Relaxed structures from a DFT study of Pd on Ca's site in CaF2 (Fm-3m)

They can include metastable forms and reference structures, such as a clean host or a free molecule. Learned potentials proposed many of the starting structures, and made any amorphous part.

A periodic cell (Ca19F40Pd), relaxed in r2SCAN with forces of up to 0.12 eV/Å left:
60
Lattice="-2.7192 5.4383 8.1575 8.1575 5.4383 2.7192 -8.1575 5.4383 -2.7192" pbc="T T T"
F -6.693 6.884 -1.287
Ca -5.471 5.439 -0.023
Ca 0.006 5.438 0.003
Ca -2.73 2.756 0.063
Ca -2.729 8.12 0.063
F 1.369 4.105 1.343
F 1.369 6.771 1.344
F -4.132 9.509 1.343
F -4.086 4.09 1.399
F -1.353 4.116 1.372
F -6.81 6.793 1.396
F -4.086 6.787 1.4
F -1.353 6.76 1.372
F -1.455 9.421 1.413
F 1.464 9.432 1.431
Ca -2.694 10.876 2.635
Ca 0.005 2.673 2.666
Ca -2.709 5.438 2.745
Ca 2.718 5.438 2.703
Ca -5.457 8.155 2.712
Ca 0.006 8.204 2.666
F -1.362 4.065 4.12
F 1.354 4.07 4.053
F -4.087 6.803 4.127
F -1.362 6.81 4.121
F 1.354 6.806 4.052
F 4.025 6.805 4.063
F 6.701 6.895 4.133
F -9.493 9.492 4.099
F -6.823 9.516 4.069
F -4.093 9.53 4.052
F -1.356 9.545 4.083
F 1.348 9.521 4.115
F -4.093 12.222 4.051
F -1.356 12.207 4.083
Ca 0.084 5.438 5.361
Ca 2.7 8.159 5.431
Ca -2.715 8.259 5.373
Ca -5.446 10.876 5.437
Ca 0 10.876 5.444
Ca -2.716 13.492 5.373
F -4.097 6.827 6.823
F -1.335 6.821 6.818
F 1.335 6.798 6.788
F -6.748 9.523 6.805
F -4.064 9.509 6.785
F -1.351 9.498 6.797
F 1.351 9.512 6.809
F 4.072 9.51 6.846
F -6.748 12.229 6.804
F -4.064 12.243 6.786
F 1.351 12.24 6.81
F -1.351 12.254 6.797
Pd -2.719 5.439 7.043
Ca 2.639 10.876 8.108
Ca 0.019 8.16 8.22
Ca 0.019 13.592 8.221
F 1.397 9.516 9.524
F 4.06 9.487 9.541
F 1.397 12.236 9.523

A periodic cell (Ca19F40Pd, charge +2), relaxed in r2SCAN with forces of up to 0.14 eV/Å left:
60
Lattice="-2.7192 5.4383 8.1575 8.1575 5.4383 2.7192 -8.1575 5.4383 -2.7192" pbc="T T T"
F -6.943 6.351 -1.51
F -4.214 6.807 -1.355
Ca -2.745 2.792 -0.085
Ca -2.789 8.076 0.005
Ca -5.407 5.319 0.054
F -6.809 6.787 1.237
F -0.944 9.66 1.193
F 1.402 3.907 1.347
F -4.085 6.757 1.337
F -3.961 9.49 1.347
F -1.339 4.026 1.394
F -4.041 4.062 1.411
F 1.347 6.621 1.357
F 4.032 6.774 1.371
F -1.367 6.858 1.395
F 1.577 9.234 1.585
Ca -2.7 5.444 2.748
Ca 2.791 5.408 2.709
Ca -5.458 8.136 2.682
Ca -2.791 10.874 2.737
Ca 0.015 2.76 2.751
Ca 0.096 8.068 2.779
F 6.961 6.661 3.653
F -1.396 9.511 3.931
F -1.396 12.25 3.929
F 1.4 4.078 4.048
F -4.056 6.82 3.966
F -4.183 9.562 4.032
F 1.462 6.754 4.097
F 4.206 6.813 4.072
F -6.925 9.499 4.057
F -4.118 12.235 4.08
F -1.323 4.062 4.204
F -1.322 6.803 4.204
F 1.338 9.495 4.166
F -9.68 9.658 4.483
Ca -2.815 8.249 5.348
Ca 0.076 5.437 5.393
Ca 2.74 8.177 5.447
Ca -5.509 10.904 5.421
Ca -0.018 10.873 5.384
Ca -2.735 13.551 5.38
F -4.293 7.079 6.549
F -1.351 9.457 6.734
F -1.38 12.29 6.738
F 1.323 12.251 6.721
F 1.244 6.824 6.782
F -6.749 9.542 6.759
F 1.368 9.556 6.791
F -4.067 9.69 6.774
F -4.123 12.405 6.781
F -1.773 6.659 6.95
F 4.093 9.526 6.893
Pd -2.72 5.437 8.148
Ca 0.073 8.241 8.125
Ca -2.719 10.876 8.143
Ca 2.689 10.994 8.076
Ca 0.025 13.521 8.216
F 1.495 9.508 9.485
F 4.222 9.968 9.643

A periodic cell (Ca19F40Pd, charge +4), relaxed in r2SCAN with forces of up to 0.14 eV/Å left:
60
Lattice="-2.7192 5.4383 8.1575 8.1575 5.4383 2.7192 -8.1575 5.4383 -2.7192" pbc="T T T"
F -7.005 6.606 -1.558
F -4.243 4.064 -1.32
F -4.242 6.814 -1.32
Ca -2.801 2.824 0.028
Ca -0.013 5.44 0.001
Ca -2.799 8.055 0.027
Ca -5.399 5.439 0.111
F -6.817 6.822 1.247
F -1.166 9.705 1.163
F 1.158 9.712 1.161
F -1.365 4.037 1.417
F 1.402 4.038 1.351
F -4.076 4.104 1.448
F -4.076 6.775 1.449
F -1.366 6.84 1.418
F 1.403 6.84 1.352
F -3.981 9.494 1.354
Ca 2.812 5.439 2.698
Pd 8.147 5.437 2.722
Ca -5.454 8.158 2.719
Ca 0.015 2.82 2.784
Ca -2.715 5.438 2.826
Ca 0.014 8.057 2.784
Ca -2.845 10.876 2.771
F 6.983 6.601 3.882
F -1.413 9.501 3.927
F -1.414 12.253 3.925
F 1.339 9.494 3.967
F 1.434 4.104 4.061
F 1.433 6.774 4.062
F 4.177 6.821 4.073
F -6.925 9.493 4.083
F -4.18 9.541 4.095
F -4.181 12.212 4.094
F -1.333 4.063 4.228
F -4.088 6.822 4.192
F -1.333 6.814 4.229
F -9.724 9.713 4.275
Ca -0.036 10.879 5.33
Ca 0.097 5.438 5.386
Ca 2.705 8.16 5.437
Ca -2.759 8.261 5.371
Ca -2.758 13.492 5.37
Ca -5.558 10.876 5.458
F -1.382 9.475 6.741
F 1.327 9.543 6.709
F 1.328 12.212 6.71
F -1.382 12.278 6.741
F 1.232 6.824 6.803
F -4.148 9.475 6.806
F -4.148 12.279 6.806
F 4.069 9.493 6.912
F -3.894 6.606 6.999
F -1.569 6.608 6.997
Ca 2.653 10.877 8.046
Ca 0.053 8.262 8.134
Ca 0.051 13.494 8.132
F 1.5 9.502 9.478
F 1.498 12.252 9.476
F 4.269 9.71 9.714

A periodic cell (Ca19F40Pd, charge -2), relaxed in r2SCAN with forces of up to 0.19 eV/Å left:
60
Lattice="-2.7192 5.4383 8.1575 8.1575 5.4383 2.7192 -8.1575 5.4383 -2.7192" pbc="T T T"
Pd -7.688 5.96 -2.222
F -6.091 7.495 -0.638
Ca -2.728 2.687 -0.029
Ca -5.437 5.451 -0.009
Ca -2.724 8.18 -0.036
F -4.104 4.061 1.325
F -1.4 4.082 1.31
F 1.258 4.216 1.327
F -4.07 6.79 1.338
F -1.38 6.766 1.314
F 1.314 6.83 1.347
F -4.149 9.525 1.345
F 4.021 4.095 1.353
F 4.007 6.779 1.387
F -6.849 6.705 1.531
F -1.499 9.398 1.46
F 1.464 9.436 1.465
Ca 0.002 2.688 2.701
Ca -2.728 5.424 2.668
Ca 2.658 5.418 2.702
Ca -5.455 8.124 2.689
Ca -0.025 8.185 2.691
Ca -2.711 10.856 2.7
F -1.381 4.082 4.007
F -4.084 6.762 4.017
F -1.383 6.784 4.014
F -9.4 9.399 3.951
F -4.053 9.473 4.045
F 1.313 4.058 4.091
F 1.32 6.784 4.061
F 4.015 6.779 4.071
F -6.745 9.51 4.06
F -1.362 9.511 4.129
F 1.338 9.487 4.117
F -4.066 12.228 4.05
F -1.365 12.217 4.116
F 6.645 6.897 4.182
Ca -0.022 5.42 5.435
Ca -2.727 8.112 5.444
Ca 2.703 8.142 5.422
Ca -5.389 10.848 5.394
Ca -2.714 13.622 5.441
Ca -0.026 10.837 5.496
F -4.208 6.897 6.671
F -1.247 6.882 6.66
F 4.074 9.509 6.726
F -6.635 12.173 6.718
F 1.395 6.772 6.768
F -6.755 9.505 6.765
F -4.065 9.529 6.768
F -1.377 9.501 6.825
F 1.361 9.489 6.817
F -4.024 12.213 6.757
F -1.351 12.2 6.815
F 1.361 12.233 6.865
Ca -2.749 10.89 8.129
Ca -0.014 8.124 8.184
Ca 2.725 10.866 8.179
Ca -0.017 13.617 8.159
F 3.957 9.399 9.379

A periodic cell (Ca19F40Pd, charge -4), relaxed in r2SCAN:
60
Lattice="-2.7192 5.4383 8.1575 8.1575 5.4383 2.7192 -8.1575 5.4383 -2.7192" pbc="T T T"
Pd -7.511 6.1 -1.992
Ca -5.523 5.558 -0.106
F -5.591 7.977 -0.126
Ca -2.817 8.186 -0.058
Ca -2.751 2.697 -0.04
F -1.468 4.216 1.186
F -1.389 6.824 1.25
F -4.171 4.039 1.292
F 1.185 4.161 1.321
F 1.278 6.697 1.316
F -4.003 6.723 1.371
F 3.987 6.788 1.359
F -1.526 9.39 1.42
F -4.105 9.564 1.379
F -6.855 6.671 1.556
F 1.77 9.067 1.774
Ca -2.736 5.363 2.633
Ca -5.444 8.114 2.574
Ca 0.1 2.571 2.663
Ca 2.612 5.338 2.68
Ca -0.043 8.182 2.672
Ca -2.663 10.867 2.694
F -1.451 6.73 3.91
F -9.416 9.389 3.923
F -1.389 4.033 3.973
F 3.877 6.721 4.007
F -4.117 6.756 3.997
F 1.243 6.769 4.019
F -6.735 9.428 4.037
F -4.059 9.463 4.008
F -4.03 12.225 4.019
F 1.271 4.104 4.142
F -1.404 9.466 4.125
F 1.259 9.467 4.219
F -1.346 12.143 4.231
F 6.254 7.281 4.534
Ca -0.042 5.414 5.44
Ca -2.743 8.091 5.437
Ca 2.671 8.113 5.378
Ca -5.386 10.83 5.351
Ca -2.708 13.603 5.414
Ca -0.029 10.794 5.528
F -0.991 7.153 6.361
F -4.249 6.879 6.643
F 1.497 6.664 6.698
F -6.661 9.526 6.713
F -4.043 9.514 6.698
F 4.057 9.497 6.703
F -6.626 12.186 6.657
F -4.036 12.187 6.703
F -1.404 9.582 6.844
F -1.357 12.237 6.839
F 1.355 9.421 6.855
F 1.351 12.187 6.852
Ca -2.775 10.894 8.104
Ca 2.719 10.845 8.15
Ca -0.007 13.624 8.156
Ca -0.141 8.057 8.309
F 3.938 9.354 9.347
F 1.327 9.616 9.468

A periodic cell (Ca19F40Pd, charge -3, atomic moments summing to 0.5 μB), relaxed in r2SCAN with forces of up to 0.19 eV/Å left:
60
Lattice="-2.7192 5.4383 8.1575 8.1575 5.4383 2.7192 -8.1575 5.4383 -2.7192" pbc="T T T"
Pd -7.521 6.05 -2.065
F -5.672 7.907 -0.207
Ca -5.483 5.55 -0.071
Ca -2.751 2.695 -0.036
Ca -2.778 8.185 -0.045
F -4.149 4.049 1.3
F -1.433 4.134 1.257
F 1.214 4.183 1.309
F -1.383 6.796 1.283
F 1.305 6.756 1.333
F -4.016 6.738 1.372
F 3.995 6.796 1.373
F -1.491 9.418 1.423
F -4.114 9.543 1.362
F -6.871 6.682 1.536
F 1.532 9.293 1.535
Ca -5.451 8.117 2.613
Ca 0.101 2.621 2.676
Ca -2.721 5.383 2.658
Ca 2.636 5.366 2.693
Ca -0.04 8.168 2.675
Ca -2.7 10.86 2.696
F -9.427 9.405 3.95
F -1.378 4.028 3.984
F -1.415 6.745 3.973
F 3.946 6.749 4.045
F -4.101 6.765 4.011
F 1.281 6.784 4.04
F -4.067 9.47 4.021
F -4.059 12.231 4.031
F 1.284 4.106 4.135
F -6.751 9.458 4.051
F -1.384 9.473 4.117
F 1.303 9.484 4.139
F -1.36 12.17 4.155
F 6.509 7.012 4.276
Ca -0.044 5.421 5.439
Ca -2.746 8.104 5.436
Ca 2.676 8.131 5.401
Ca -5.4 10.832 5.365
Ca -2.712 13.602 5.423
Ca -0.037 10.802 5.507
F -1.189 6.966 6.553
F 1.42 6.722 6.74
F -4.213 6.869 6.681
F -6.741 9.525 6.746
F -4.072 9.511 6.733
F 4.064 9.505 6.713
F -6.628 12.184 6.679
F -4.038 12.193 6.727
F 1.342 9.442 6.833
F -1.399 9.526 6.827
F -1.36 12.213 6.817
F 1.354 12.2 6.844
Ca -2.771 10.885 8.112
Ca -0.017 13.606 8.148
Ca 2.727 10.861 8.155
Ca -0.082 8.091 8.294
F 3.953 9.374 9.366
F 1.334 9.604 9.476

A periodic cell (Ca19F40Pd, charge -1, atomic moments summing to 1 μB), relaxed in r2SCAN with forces of up to 0.13 eV/Å left:
60
Lattice="-2.7192 5.4383 8.1575 8.1575 5.4383 2.7192 -8.1575 5.4383 -2.7192" pbc="T T T"
F -4.083 4.086 -1.352
F -6.664 6.965 -1.223
Pd 0.008 0.011 0.008
Ca -2.701 2.7 0.015
Ca 0.008 5.446 0.008
Ca -5.445 5.461 -0.01
Ca -2.717 8.168 0.005
F -4.074 4.082 1.342
F -1.36 4.108 1.336
F -1.349 6.787 1.339
F 1.331 9.582 1.333
F 4.039 4.098 1.378
F 1.341 4.152 1.376
F -6.792 6.795 1.419
F -4.081 6.809 1.366
F 4.099 6.804 1.368
F 1.371 6.86 1.376
F -4.129 9.535 1.364
F -1.493 9.428 1.473
Ca -0.002 2.729 2.73
Ca -2.715 5.446 2.699
Ca 2.702 5.458 2.724
Ca -5.429 8.165 2.737
Ca -0.014 8.194 2.708
Ca -2.712 10.88 2.737
F -9.395 9.423 3.949
F -1.37 4.1 4.032
F -1.369 6.806 4.034
F 1.355 4.081 4.094
F -4.076 6.8 4.1
F 1.342 6.817 4.083
F 4.041 6.799 4.08
F -6.743 9.533 4.092
F -4.045 9.511 4.091
F -1.334 9.526 4.14
F 1.372 9.526 4.072
F -4.058 12.245 4.078
F -1.335 12.232 4.14
F 6.692 6.904 4.223
Ca 0.007 5.447 5.434
Ca 2.727 8.165 5.436
Ca -5.405 10.871 5.447
Ca -2.702 13.601 5.442
Ca -2.691 8.136 5.464
Ca 0.012 10.885 5.475
F -1.211 6.9 6.7
F -4.036 6.749 6.839
F 1.424 6.798 6.808
F -4.074 9.475 6.797
F -1.357 9.541 6.832
F 1.378 9.522 6.804
F 4.089 9.532 6.753
F -6.741 12.23 6.794
F -4.045 12.181 6.797
F -1.345 12.22 6.837
F 1.37 12.25 6.831
Ca 0.011 8.164 8.168
Ca 2.74 10.87 8.181
Ca -0.002 13.63 8.157
F 3.962 9.368 9.397

A periodic cell (Ca19F40Pd, charge +1, atomic moments summing to 1 μB), relaxed in r2SCAN with forces of up to 0.16 eV/Å left:
60
Lattice="-2.7192 5.4383 8.1575 8.1575 5.4383 2.7192 -8.1575 5.4383 -2.7192" pbc="T T T"
F -4.17 4.068 -1.344
F -6.617 7.029 -1.187
Pd 0.005 0.005 0.003
Ca -2.748 2.748 0.014
Ca 0.001 5.437 0.001
Ca -5.418 5.531 0.034
Ca -2.74 8.111 -0.027
F -1.34 9.516 1.223
F -4.075 4.094 1.336
F 1.189 9.867 1.254
F -1.37 3.996 1.402
F 4.024 4.101 1.378
F 1.339 4.22 1.375
F -6.804 6.819 1.441
F -4.063 6.805 1.42
F -1.347 6.774 1.377
F 1.389 6.947 1.355
F -4.059 9.506 1.37
Ca -2.708 5.426 2.747
Ca 2.746 5.463 2.729
Ca -0.025 8.165 2.713
Ca -2.73 10.829 2.718
Ca 0.075 2.777 2.773
Ca -5.431 8.155 2.751
F 7.119 6.624 3.963
F -1.373 9.505 4.045
F 1.358 9.528 3.987
F -4.117 12.192 4.041
F -1.38 12.238 3.977
F 1.399 4.125 4.118
F -1.345 6.811 4.114
F 1.371 6.818 4.058
F 4.185 6.801 4.078
F -6.901 9.516 4.08
F -4.088 9.498 4.102
F -1.336 4.078 4.182
F -4.075 6.788 4.172
F -9.84 9.692 4.194
Ca 0.012 5.489 5.442
Ca -2.692 8.151 5.448
Ca 2.714 8.162 5.408
Ca -5.464 10.854 5.43
Ca -0.009 10.89 5.411
Ca -2.792 13.538 5.383
F 1.345 9.511 6.74
F 4.087 9.498 6.719
F 1.342 6.811 6.788
F -4.106 9.37 6.802
F -1.369 9.543 6.781
F -4.055 12.099 6.784
F -6.741 12.216 6.78
F 1.357 12.223 6.822
F -1.348 12.32 6.758
F -3.907 6.446 6.904
F -1.377 6.801 6.936
Ca 2.7 10.787 8.122
Ca 0.032 13.571 8.144
Ca 0.019 8.203 8.186
F 3.901 9.289 9.349
F 1.453 12.248 9.503

A periodic cell (Ca19F40Pd, charge +1, atomic moments summing to 2.9 μB), relaxed in r2SCAN:
60
Lattice="-2.7192 5.4383 8.1575 8.1575 5.4383 2.7192 -8.1575 5.4383 -2.7192" pbc="T T T"
F -6.873 6.725 -1.439
F -4.117 4.073 -1.346
F -4.119 6.807 -1.345
Ca -2.728 2.736 0.009
Ca -5.427 5.438 0.02
Ca 0.001 5.44 0.001
Ca -2.728 8.144 0.01
F -6.795 6.805 1.319
F -1.279 9.593 1.285
F 1.285 9.592 1.282
F -4.072 4.083 1.381
F -1.355 4.063 1.38
F 1.382 4.06 1.357
F -4.072 6.794 1.379
F -1.356 6.818 1.381
F 1.381 6.815 1.359
F -4.037 9.511 1.363
Ca 0.009 2.737 2.731
Ca -2.718 5.44 2.748
Ca 2.749 5.438 2.719
Pd 8.156 5.437 2.718
Ca 0.008 8.142 2.731
Ca -5.437 8.158 2.718
Ca -2.735 10.877 2.73
F 6.879 6.727 4.004
F -1.372 9.511 4.039
F 1.363 9.51 4.04
F -1.372 12.244 4.039
F -1.346 4.072 4.12
F 1.382 4.085 4.075
F -4.081 6.806 4.119
F -1.345 6.805 4.121
F 1.382 6.793 4.075
F 4.119 6.806 4.082
F -6.837 9.51 4.078
F -4.1 9.524 4.085
F -4.098 12.232 4.084
F -9.595 9.59 4.154
Ca 0.018 5.439 5.428
Ca -2.726 8.174 5.427
Ca 2.72 8.159 5.441
Ca -5.466 10.88 5.439
Ca 0 10.877 5.411
Ca -2.727 13.58 5.429
F 1.32 6.805 6.796
F -4.098 9.501 6.8
F -1.362 9.498 6.778
F 1.355 9.523 6.779
F 4.078 9.511 6.84
F 1.355 12.233 6.777
F -4.099 12.257 6.802
F -1.362 12.254 6.778
F -4.003 6.726 6.876
F -1.439 6.724 6.875
Ca 0.013 8.175 8.148
Ca 2.71 10.878 8.14
Ca 0.01 13.58 8.151
F 1.402 9.51 9.504
F 1.401 12.245 9.504
F 4.158 9.593 9.599

A periodic cell (Ca19F40Pd, charge -1, atomic moments summing to 1 μB), relaxed in r2SCAN:
60
Lattice="-2.7192 5.4383 8.1575 8.1575 5.4383 2.7192 -8.1575 5.4383 -2.7192" pbc="T T T"
F -6.69 6.898 -1.22
Ca -2.725 2.708 -0.014
Ca -5.44 5.435 -0.012
Ca -2.704 8.181 -0.031
F -4.091 4.071 1.339
F -1.373 4.129 1.332
F -4.078 6.805 1.33
F -1.374 6.825 1.349
F -1.343 9.552 1.325
F 1.327 4.099 1.351
F 4.016 4.076 1.369
F -6.805 6.785 1.414
F 1.326 6.762 1.358
F 4.017 6.782 1.369
F -4.079 9.515 1.356
F 1.488 9.413 1.463
Ca -0.01 2.704 2.714
Ca -2.725 5.442 2.693
Ca 2.69 5.432 2.716
Ca -5.436 8.151 2.714
Ca 0.004 8.178 2.694
Ca -2.706 10.883 2.693
F -1.374 4.084 4.03
F -4.08 6.784 4.028
F -9.408 9.37 3.962
F 1.353 4.074 4.082
F -1.367 6.793 4.08
F 1.332 6.792 4.077
F 4.022 6.785 4.073
F -6.757 9.518 4.074
F -4.064 9.511 4.069
F -1.365 9.509 4.064
F 1.347 9.517 4.119
F -4.082 12.229 4.064
F -1.362 12.216 4.114
F 6.675 6.932 4.184
Ca -2.738 8.125 5.447
Ca 2.705 8.153 5.434
Ca -5.421 10.87 5.426
Ca -2.72 13.596 5.435
Ca -0.028 5.415 5.45
Ca -0.009 10.863 5.452
F -4.22 6.887 6.682
F 4.076 9.518 6.733
F -1.39 6.75 6.818
F 1.346 6.786 6.785
F -6.749 9.521 6.773
F -4.062 9.537 6.786
F -1.358 9.474 6.792
F 1.348 9.501 6.814
F -6.747 12.226 6.774
F -4.06 12.2 6.793
F -1.361 12.17 6.815
F 1.358 12.232 6.808
Ca -2.727 10.868 8.149
Ca -0.025 8.121 8.174
Ca 2.707 10.867 8.158
Ca -0.011 13.592 8.16
F 3.958 9.404 9.363
Pd 5.433 10.869 10.872

A periodic cell (Ca19F40Pd, charge +2), relaxed in HSE06 with forces of up to 0.24 eV/Å left:
60
Lattice="-2.7192 5.4383 8.1575 8.1575 5.4383 2.7192 -8.1575 5.4383 -2.7192" pbc="T T T"
F -6.954 6.3 -1.512
F -4.219 6.807 -1.36
Ca -2.742 2.796 -0.089
Ca -2.81 8.058 0.007
Ca -5.411 5.311 0.056
F -6.816 6.791 1.234
F -0.907 9.662 1.173
F -4.091 6.753 1.33
F 1.412 3.875 1.35
F -1.335 4.021 1.405
F -4.048 4.064 1.412
F 1.342 6.592 1.356
F 4.014 6.773 1.366
F -1.374 6.859 1.4
F -3.945 9.488 1.351
F 1.615 9.184 1.627
Ca -2.703 5.444 2.748
Ca 2.799 5.409 2.708
Ca -5.459 8.13 2.68
Ca -2.811 10.875 2.748
Ca 0.021 2.774 2.766
Ca 0.1 8.063 2.785
F 6.971 6.651 3.607
F -4.052 6.82 3.949
F -1.408 9.515 3.92
F -1.405 12.255 3.905
F 1.412 4.08 4.049
F -4.19 9.559 4.037
F 1.472 6.755 4.094
F 4.216 6.811 4.075
F -6.934 9.502 4.055
F -4.13 12.234 4.082
F -1.312 4.059 4.226
F -1.311 6.798 4.21
F 1.334 9.494 4.182
F -9.689 9.662 4.522
Ca -2.817 8.251 5.346
Ca 0.092 5.44 5.382
Ca -5.518 10.906 5.424
Ca -0.015 10.869 5.382
Ca -2.74 13.54 5.363
Ca 2.741 8.184 5.451
F -4.332 7.129 6.505
F -1.344 9.457 6.731
F 1.329 12.249 6.72
F -1.384 12.293 6.726
F 1.227 6.826 6.78
F -6.733 9.542 6.765
F 1.373 9.561 6.801
F -4.06 9.722 6.775
F -4.129 12.439 6.78
F 4.098 9.524 6.898
F -1.813 6.653 6.959
Pd -2.714 5.438 8.147
Ca 0.091 8.254 8.123
Ca -2.719 10.876 8.145
Ca 2.693 11.003 8.075
Ca 0.023 13.519 8.221
F 1.501 9.508 9.491
F 4.236 10.018 9.647

A periodic cell (Ca19F40Pd, charge +1, net moment 3 μB), relaxed in HSE06 with forces of up to 0.12 eV/Å left:
60
Lattice="-2.7192 5.4383 8.1575 8.1575 5.4383 2.7192 -8.1575 5.4383 -2.7192" pbc="T T T"
F -6.889 6.71 -1.453
F -4.122 4.072 -1.345
F -4.12 6.806 -1.347
Pd 0.004 0.004 0.002
Ca -2.726 2.735 0.009
Ca -5.431 5.44 0.012
Ca 0.001 5.437 0.001
Ca -2.727 8.142 0.008
F -6.795 6.805 1.319
F -1.265 9.606 1.268
F 1.269 9.605 1.265
F -4.074 4.086 1.379
F -1.354 4.059 1.381
F 1.381 4.06 1.357
F -4.074 6.794 1.381
F -1.354 6.82 1.38
F 1.38 6.819 1.354
F -4.035 9.512 1.361
Ca 0.01 2.732 2.725
Ca -2.715 5.438 2.746
Ca 2.746 5.441 2.717
Ca 0.011 8.144 2.727
Ca -5.439 8.16 2.722
Ca -2.733 10.879 2.727
F 6.892 6.71 3.987
F -1.372 9.509 4.035
F 1.362 9.513 4.038
F -1.372 12.244 4.036
F -1.345 4.072 4.122
F 1.379 4.084 4.074
F -4.078 6.804 4.121
F -1.346 6.807 4.123
F 1.378 6.794 4.075
F 4.122 6.804 4.08
F -6.839 9.513 4.078
F -4.095 9.523 4.084
F -4.097 12.233 4.086
F -9.611 9.606 4.171
Ca 0.015 5.438 5.433
Ca -2.728 8.173 5.434
Ca 2.721 8.157 5.436
Ca -5.465 10.874 5.443
Ca -0.003 10.878 5.411
Ca -2.725 13.583 5.431
F 1.319 6.806 6.798
F -4.097 9.497 6.804
F -1.361 9.497 6.778
F 1.356 9.522 6.78
F 4.077 9.512 6.842
F 1.355 12.231 6.779
F -4.097 12.259 6.802
F -1.363 12.257 6.78
F -3.987 6.709 6.894
F -1.453 6.71 6.889
Ca 2.713 10.879 8.145
Ca 0.01 13.584 8.149
Ca 0.006 8.171 8.153
F 1.405 9.512 9.505
F 1.404 12.244 9.505
F 4.173 9.608 9.615

A periodic cell (Ca19F40Pd), relaxed in HSE06:
60
Lattice="-2.7192 5.4383 8.1575 8.1575 5.4383 2.7192 -8.1575 5.4383 -2.7192" pbc="T T T"
F -6.68 6.893 -1.278
Ca -5.476 5.438 -0.028
Ca 0.009 5.438 0.008
Ca -2.729 2.753 0.075
Ca -2.73 8.123 0.075
F 1.374 4.109 1.344
F 1.374 6.767 1.344
F -4.137 9.511 1.345
F -4.085 4.087 1.402
F -1.354 4.119 1.375
F -6.809 6.793 1.399
F -4.085 6.789 1.402
F -1.354 6.757 1.375
F -1.467 9.409 1.422
F 1.477 9.421 1.441
Ca -2.686 10.876 2.626
Ca 0.008 2.662 2.657
Ca -2.713 5.438 2.746
Ca 2.718 5.438 2.706
Ca -5.457 8.155 2.708
Ca 0.007 8.214 2.657
F -1.364 4.064 4.118
F 1.352 4.071 4.051
F -4.091 6.806 4.129
F -1.365 6.812 4.118
F 1.352 6.805 4.051
F 4.021 6.804 4.064
F 6.69 6.905 4.142
F -9.501 9.5 4.104
F -6.825 9.52 4.066
F -4.093 9.529 4.052
F -1.357 9.543 4.083
F 1.348 9.522 4.118
F -4.093 12.223 4.052
F -1.357 12.209 4.083
Ca 0.088 5.438 5.344
Ca 2.7 8.159 5.427
Ca -2.715 8.268 5.36
Ca -5.443 10.876 5.438
Ca -0.001 10.876 5.437
Ca -2.715 13.484 5.359
F -4.089 6.818 6.827
F -1.343 6.813 6.823
F 1.332 6.795 6.785
F -6.739 9.521 6.806
F -4.058 9.506 6.786
F -1.352 9.497 6.793
F 1.348 9.513 6.81
F 4.066 9.508 6.848
F -6.739 12.231 6.806
F -4.058 12.246 6.786
F 1.348 12.24 6.81
F -1.352 12.255 6.793
Pd -2.718 5.438 7.03
Ca 2.629 10.876 8.098
Ca 0.018 8.157 8.23
Ca 0.018 13.595 8.23
F 1.399 9.518 9.522
F 4.069 9.496 9.546
F 1.399 12.234 9.522

A periodic cell (Ca19F40Pd, charge -1, net moment 1 μB), relaxed in HSE06:
60
Lattice="-2.7192 5.4383 8.1575 8.1575 5.4383 2.7192 -8.1575 5.4383 -2.7192" pbc="T T T"
F -4.079 4.085 -1.356
F -6.661 6.968 -1.219
Pd 0.007 0.008 0.007
Ca -2.7 2.7 0.019
Ca 0.008 5.446 0.007
Ca -5.445 5.465 -0.013
Ca -2.713 8.169 0.001
F -4.077 4.084 1.34
F -1.36 4.111 1.334
F -1.35 6.784 1.338
F 1.346 9.568 1.346
F 4.034 4.098 1.378
F 1.339 4.155 1.377
F -6.791 6.795 1.424
F -4.08 6.809 1.366
F 4.094 6.806 1.371
F 1.368 6.855 1.376
F -4.133 9.533 1.365
F -1.503 9.418 1.481
Ca -0.001 2.726 2.727
Ca -2.714 5.445 2.698
Ca 2.7 5.457 2.726
Ca -5.431 8.165 2.736
Ca -0.018 8.194 2.705
Ca -2.708 10.881 2.733
F -9.387 9.415 3.939
F -1.369 4.098 4.027
F -1.371 6.805 4.031
F 1.349 4.084 4.096
F -4.075 6.8 4.097
F 1.34 6.818 4.083
F 4.035 6.799 4.08
F -6.738 9.532 4.092
F -4.043 9.511 4.089
F -1.333 9.527 4.142
F 1.371 9.528 4.075
F -4.053 12.245 4.077
F -1.334 12.234 4.146
F 6.684 6.914 4.233
Ca 0.004 5.449 5.439
Ca 2.726 8.165 5.436
Ca -5.404 10.873 5.446
Ca -2.703 13.604 5.445
Ca -2.686 8.136 5.467
Ca 0.01 10.886 5.475
F -1.201 6.91 6.692
F 4.088 9.533 6.748
F -4.05 6.764 6.825
F 1.429 6.799 6.808
F -4.072 9.476 6.796
F -1.353 9.545 6.835
F 1.376 9.523 6.806
F -6.738 12.231 6.794
F -4.043 12.177 6.795
F -1.344 12.217 6.838
F 1.373 12.247 6.832
Ca 0.009 8.16 8.171
Ca 2.741 10.865 8.185
Ca -0.005 13.63 8.154
F 3.957 9.363 9.392
